[PBEsol] Gd2O2Se (space group I4/mmm), (101) surface, 10.9 Å film: net magnetic moment = 2.80 μB/atom
[MACE-MPA-0+D3(BJ) (machine-learned potential)] (010) orthorhombic ordered PbZr0.5Ti0.5O3 surface (space group No. 38), film thickness 16.0 Å: surface energy = 0.99 J/m2
[PET-OMAD-S (machine-learned potential)] trigonal HgTe (mercury telluride) (space group No. 154), I_Te center, 1-in-12 replacement: substitution energy = -0.40 eV
[r2SCAN] rhombohedral Ti2CN (space group No. 166), V_Ti (q = 0) center (next to 6 C), calculated in a cell of 32 atoms: mean outward shift of the defect site's first shell of neighbours = 0.063 Å, largest shift of a host atom = 0.074 Å
[PBEsol] HfZrO4 (space group P21/m), neutral O vacancy (site 1 of 4), 24-atom cell, from the pure elements: formation energy = 5.96 eV
[rev-vdW-DF2] Cs4HgCdTe2 (space group R-3m), neutral Cd-on-Hg antisite, under -2% of biaxial strain in the (0001) plane ({111} on the underlying cubic axes), 32-atom cell, from the pure elements (remark: doubtful: it includes the strain energy of another functional's geometry): formation energy = 0.52 eV
[r2SCAN] monoclinic ordered In0.4Ga0.6P0.2As0.8 (space group No. 8), Sn_Ga center (site 2 of 3), 1-in-9 replacement (remark: doubtful): substitution energy = 1.18 eV
[PBE0@PBE] trigonal Zn3SSeTe (space group No. 156): calculated band gap = 1.86 eV
[revTPSS] (010) orthorhombic In3PSb2 surface (space group No. 44), film thickness 13.4 Å: electron affinity = 4.10 eV
[HSE06@PBE] (010) orthorhombic ordered Ge0.25Si0.75 surface (space group No. 44), film thickness: 12.8 Å, termination: H: calculated smallest direct gap = 1.284 eV
[PBEsol] rhombohedral Na3AuS2 (sodium gold sulfide) (space group No. 167), Ni_Au center, 1-in-4 replacement: net spin moment of the cell = 0.998 μB, largest spin moment on one atom = 0.719 μB
[MACE-MPA-0 (machine-learned potential)] ScIrSi3 (space group I4mm) (remark: without LO-TO splitting): highest zone-center phonon frequency = 406 cm-1
[HSE06] cubic ordered SrZr0.5Ti0.5O3 (space group No. 225): calculated band gap = 3.94 eV
[WC] β-tin Si (space group I41/amd), (110) surface, 21.9 Å film (remark: doubtful: it includes the strain energy of another functional's geometry): surface energy = 1.29 J/m2; vs expt.: Si (Fd-3m): surface energy 1.81 J/m² (single crystal, (110) face, double cantilever beam)
[PBEsol] rhombohedral Sb2RuFeO6 (space group No. 146): formation energy = -1.12 eV/atom
[HSE06@PBE] BN (space group P-6m2), sheet, 5 layers: calculated smallest direct gap = 5.894 eV; vs expt.: BN (hexagonal (h-BN), P63/mmc): smallest direct gap 6.45 eV (film, doped, 300 K, photocurrent excitation spectroscopy)
[r²SCANh] trigonal ordered In0.375Ga0.5Al0.125Se (space group No. 156), Hg_Ga center (site 1 of 4), with 25% mercury: calculated widest gap near the Fermi level = 0.460 eV, calculated gap between filled and empty levels = 0.000 eV
[HSE06@PBE] monoclinic YNbO4 (yttrium niobium oxide) (space group No. 4), (100) slab, film thickness 15.3 Å: ionization energy = 7.99 eV
[LDA] (0001) hexagonal NbSi2 surface, film thickness 17.5 Å (remark: doubtful: it includes the strain energy of another functional's geometry): surface energy = 2.62 J/m2
[PBEsol] orthorhombic TiVO4 (titanium vanadium oxide) (space group No. 65), v_V (q = 0) center, 24-atom supercell, referenced to the pure elements: formation energy = 6.68 eV
[r2SCAN] trigonal Mg3Sb2: lattice constant a = 4.567 Å, lattice constant c = 7.244 Å; vs expt.: a = 4.582, c = 7.243 Å (α, La2O3 type)
[PET-OMat-S+D3(BJ) (machine-learned potential)] monoclinic WSSe (space group No. 8): formation energy = -0.75 eV/atom
[HSEsol] In2GaAs3 (space group I-4m2), (100) surface, 8.4 Å film: electron affinity = 3.82 eV
[AM05] monoclinic La2SeO6 (space group No. 15) (remark: doubtful: it includes the strain energy of another functional's geometry): formation energy = -2.21 eV/atom
[PBE+D4] Cd3Hg2Te5 (space group I-4m2), (100) surface, 9.2 Å film: ionization energy = 5.06 eV
[PBEsol] Ta (space group Im-3m), (111) surface, 5.7 Å film: surface energy = 2.99 J/m2; vs expt.: Ta (Im-3m): mean surface energy 2.5 J/m² (solid-vapor, at the melting point)
[PBEsol] α-LiBO2: calculated band gap = 5.54 eV; vs expt.: optical gap 7.56 eV (vacuum-UV transmission cutoff)
[PBEsol] MgFe2O3, (001) film, about 13 Å thick, with Ni for the outermost Fe: work function = 4.61 eV
[MACE-MPA-0 (machine-learned potential)] (110) tetragonal intermetallic IrPd surface (space group No. 123), film thickness 5.8 Å: surface energy = 2.09 J/m2
[vdW-DF2] tetragonal Li4PH (space group No. 88): mean electron effective mass = 0.40 m_e
[PET-MAD-S 1.6 (machine-learned potential)] rock-salt HfC (space group Fm-3m), neutral Hf vacancy, 32-atom cell, C-rich: formation energy = 6.89 eV
[r²SCAN+D3(BJ)] 3R-WS2: mean electron effective mass = 0.56 m_e